First-principles data

According to GW (G0W0 from r²SCAN), PtS2 (R-3m) (external pressure of 8 GPa) has a calculated direct band gap of 1.728 eV.

At the DFT-HSE06 level, In2Ti2O7 (C2/m) shows a calculated direct band gap of 4.885 eV.

At the DFT-PBEsol level, keatite (SiO2) (P43212) ([001], [110] shear strain component = +2.4%) shows a calculated direct band gap of 5.611 eV. In experiments on unstrained SiO2 (P42/mnm), the optical gap is 8.75 eV (single crystal, 290 K, optical absorption threshold).

According to LDA (VWN), SnMgSe2 (Pmmn) has a calculated direct band gap of 0.838 eV.